Simulation summary

PBE+D3 run on MgCd3Te4 (space group P-43m) finished: electron effective mass m* = 0.10 m_0
PBEsol run on Ga2AlSb3 (space group I-4m2, tetragonal) finished: length of lattice vector a = 4.345 Å, cell length c = 18.34 Å, crystallographic density D_x = 5.102 g/cm3, mean nearest-neighbour distance = 2.653 Å
revTPSS run on GaAl2BN4 (space group I-42m), -0.8% biaxial strain in the (100) plane finished: calculated lowest direct bandgap = 2.941 eV
RPBE run on ZnCS3 (space group R-3c, rhombohedral) finished: volume per atom = 18.9 Å3/atom
HSE06@PBE run on Li3Sb (space group Fm-3m, cubic), +0.8% biaxial strain in the (001) plane finished: calculated bandgap = 1.14 eV [measured: unstrained Li3Sb (β, Fm-3m): band gap = 1.25 eV]
PBEsol run on rutile SnO2 (space group P42/mnm, tetragonal) (remark: without LO-TO splitting) finished: ω_max(Γ) = 734 cm-1 [measured: highest zone-centre phonon = 781 cm⁻¹ (Raman)]
PBEsol run on VMoC (space group R3m, rhombohedral) finished: ΔH_f = -0.29 eV/atom
PBEsol run on Ga3BAs4 (space group P-43m, cubic) finished: ΔH_f = -0.13 eV/atom